DFT results

MACE-MPA-0 (machine-learned potential) gives a neutral O vacancy (site 6 of 6) in Zn3In2O6 (R3m) (33-atom cell, from the pure elements) a formation energy of 4.18 eV.
DFT (PBEsol) gives a neutral Pt vacancy (VPt) in SnPtS2Te2 (Cm) (24-atom cell) a mean outward shift of the defect site's first shell of neighbours of -0.122 Å and a largest shift of a host atom of 2.062 Å.
DFT (PBEsol) gives the (001) surface of Ta2V (Fmmm) (13.3 Å film) a surface energy of 2.49 J/m².
DFT (PBEsol) predicts that the (10-10) surface of ZrN (P63/mmc) (5.5 Å film) has a density of states within about 0.2 eV of the Fermi level of 0.435 states/eV per atom.
SevenNet-0 (machine-learned potential) predicts that ordered GaAl0.5In0.5O3 (R3) has a transverse speed of sound in a polycrystal of 3.552 km/s and an elastic Debye temperature of 542.4 K.
r2SCAN meta-GGA predicts that the (100) face of Cu2Sb-type MnAlGe (P4/nmm) (9.6 Å film) has a magnetic moment of 0.89 μB per atom.
HSE06@PBE predicts that the (010) face of ordered Si0.5Ge0.5 (Imm2) (3.9 Å film, hydrogen-capped) has an electron affinity of 2.60 eV.
optB88-vdW gives a free-standing 2D crystal of WSSe (P-3m1) (5 layers) a calculated smallest direct gap of 1.140 eV. When WSSe (alloy, P63/mmc) is measured, the optical gap is 1.77 eV (1 layer, micro-photoluminescence peak).
HSE06@PBE gives the (010) surface of Ga4PAsSb2 (Cm) (8.3 Å film) a calculated smallest direct gap of 1.838 eV.
r2SCAN+D3(BJ) predicts that a Zn atom occupying a Cu lattice site (ZnCu) (site 1 of 2) in ordered CuIn0.25Ga0.75O2 (P2/m) (1 in 8) has a calculated widest gap near the Fermi level of 0.656 eV and a calculated gap between filled and empty levels of 0.000 eV.
PBE+D3(BJ) gives ordered Hf0.5Zr0.5S1.25Se0.75 (Cm) a mean spacing of the layers of 5.899 Å.
revPBE gives the (110) face of Ni2Al5 (C2/m) (10.6 Å film) (remark: doubtful: it includes the strain energy of another functional's geometry) a surface energy of 1.23 J/m².
DFT (PBEsol) gives ordered CsPbCl1.5IBr0.5 (Pmmm) a calculated band gap of 1.31 eV.
rev-vdW-DF2 predicts that a sheet of BN (Fmm2) (1 layer) has a calculated band gap of 4.28 eV. In experiments on BN (hexagonal, P63/mmc), the band gap is 5.9 eV (monolayer, 298 K, approximate value).
DFT (PBE) predicts that the (001) face of MnTe2 (Pa-3) (6.7 Å film) has a work function of 4.67 eV.
r2SCAN meta-GGA gives the (001) face of MoAlB MAB phase (Cmcm) (7.7 Å film) a surface energy of 2.96 J/m².
rev-vdW-DF2 gives a free-standing 2D crystal of B2CSe (R3m) (2 layers) a mean distance to the nearest neighbour of 1.745 Å, a height between the outermost atoms of 8.752 Å and a mean spacing of the layers of 5.932 Å.
HSE06 hybrid DFT gives Te substituting for P in Na3AlP2 (Ibam) (6.25% Te) a calculated widest gap near the Fermi level of 1.674 eV, a calculated gap between filled and empty levels of 0.000 eV and a largest spin moment on one atom of 0.017 μB.
MACE-MPA-0 (machine-learned potential) predicts that ordered SrHf0.5Zr0.5O3 (P4/mmm) has a volume of 14.5 Å³ per atom.
PBE+D3(BJ) gives As substituting for Se in CdZnSeTe (Pmm2) (1 in 8) (remark: doubtful) a net spin moment of the cell of 0.146 μB and a largest spin moment on one atom of 0.039 μB.
WC predicts that Nb2AsP (Imm2) has a density of states within about 0.2 eV of the Fermi level of 0.185 states/eV per atom and a mean Fermi velocity of 3.062 10⁵ m/s.
PBE0@PBE predicts that the (010) face of alpha-PbF2 (9.6 Å film) has an ionization energy of 7.52 eV.
DFT (PBE) predicts that Be3LaYAs4 (P-6m2) (remark: doubtful: the cell and its end members may not have kept one structure) has an energy of mixing from Be3La2As4 and Be3Y2As4 in the P-6m2 structure of 23.43 meV/atom.
optB86b-vdW predicts that the (11-20) face of TlAlPAs (P3m1) (10.3 Å film) has an electron affinity of 4.44 eV.
optB88-vdW predicts that a free-standing 2D crystal of SrBiS2F (P4/nmm) (2 layers) (remark: doubtful: the k-points may have missed a band edge, or a crossing of bands) has an electron affinity of 4.66 eV.
LDA (VWN) gives a Si atom occupying a Ga lattice site (SiGa) (site 2 of 4) in ordered GaP0.25As0.75 (Cm) (25% Si) a calculated gap between filled and empty levels of 0.000 eV.
DFT (PBE) predicts that the (100) surface of BaCaZr2O6 (Imm2) (5.9 Å film) (remark: doubtful: the cells may differ in a second way, such as a distortion that only some of them made, so their differences needn't come from the stated change) has an electron affinity of 1.55 eV.
DFT (PBEsol) predicts that the (100) face of LaSbTe (P4/nmm) (4.4 Å film) has a surface energy of 0.64 J/m².
r2SCAN meta-GGA gives ordered In0.2Ga0.6Al0.2P (R3m) a volume of 21.4 Å³ per atom.
r2SCAN meta-GGA predicts that a neutral O vacancy in Ag5SnPbO6 (P312) (26-atom cell) (remark: doubtful: the average over energy may be far from the value at the Fermi level itself, and can even change the other way) has a density of states within about 0.4 eV of the Fermi level of 0.095 states/eV per atom.
DFT (PBE) predicts that an Al atom occupying a Cd lattice site (AlCd) in Pd5CdSe (P4/mmm) (1 in 4) has a lattice constant a of 4.056 Å, a lattice constant c of 7.082 Å, a mean distance from the doped site to its 12 nearest neighbours of 2.797 Å and a change in volume per atom of -1.173 %.
DFT-LDA gives the (11-20) face of ordered CdS0.6Se0.4 (R3m) (8.4 Å film) (remark: doubtful: it includes the strain energy of another functional's geometry) a surface energy of 0.46 J/m².